formula, symmetry, case, theory, remark, result, observed
CuCoOSe, R3m, -, GGA-PBE, -, formation energy -0.3 eV/atom, -
TiZrGe2, P-6m2, -, r2SCAN+rVV10, -, theoretical band gap 0.0 eV, -
SrAl2TiO6, P4/mmm, -, r²SCAN, -, volume 10 Å³/atom, -
BaSrFeBiO6, F-43m, +1.2% biaxial strain in the (001) plane, GGA-PBEsol, not the ground state, density 6.975 g/cm³; mean distance to the nearest neighbour 2.117 Å; shortest distance from O to its first shell of neighbours 1.852 Å; longest distance from O to its first shell of neighbours 1.897 Å; strain normal to the (001) plane -0.662 %, -
Cu2OS, R-3m, -, GGA-PBE, -, density of states within about 0.2 eV of the Fermi level 0.533 states/eV per atom; mean Fermi velocity 4.723 10⁵ m/s, -
ZnSnO2, P21/m, -, vdW-DF-cx, -, formation energy -1.3 eV/atom, -
Al5P4As, Cm, -, SCAN, -, hole mass (harmonic mean over directions) 0.380 m_e, -
CdSn3O4, P4mm, at 1 GPa, PBE0@PBE, -, theoretical smallest direct gap 2.455 eV, -
ilmenite (TiFeO3), -, +2.4% biaxial strain in the (0001) plane, GGA-PBE, -, strain normal to the (0001) plane -2.321 %, -
ordered K0.5Na0.5F, R-3m, -, GGA-PBEsol, -, lattice constant a 3.499 Å; lattice constant c 17.42 Å; density 2.700 g/cm³; mean distance to the nearest neighbour 2.440 Å; shortest distance from F to its first shell of neighbours 2.388 Å; longest distance from F to its first shell of neighbours 2.595 Å, -
PtNiSi2, Pmn21, +1.6% biaxial strain in the (100) plane, AM05, -, "density of states within about 0.2 eV of the Fermi level 0.300 states/eV per atom; energy relative to the unstrained cell 4.387 meV/atom; mean in-plane stress, positive in tension 2.895 GPa", -
BN, Fmm2, +0.75% biaxial strain in the (010) plane, GFN1-xTB (tight binding), without LO-TO splitting, highest zone-center phonon frequency 1211 cm-1, "unstrained BN (hexagonal layered (h-BN), P63/mmc): highest zone-centre phonon 1365 cm⁻¹ (powder, Raman spectroscopy)"